Simulation summary

| formula | symmetry | system | functional | result | measured |
|---|---|---|---|---|---|
| W2CoAl5 | P4/mmm | uniaxially strained by +1% along [100] | PW91 | net magnetization 0.20 Bohr magnetons per atom | - |
| cesium nickel chloride | P63/mmc | uniaxially strained by +1.2% along [0001] | r²SCAN | computed bandgap 2.29 eV | unstrained CsNiCl3 (P63/mmc): optical gap = 3.51 eV (powder, diffuse reflectance) |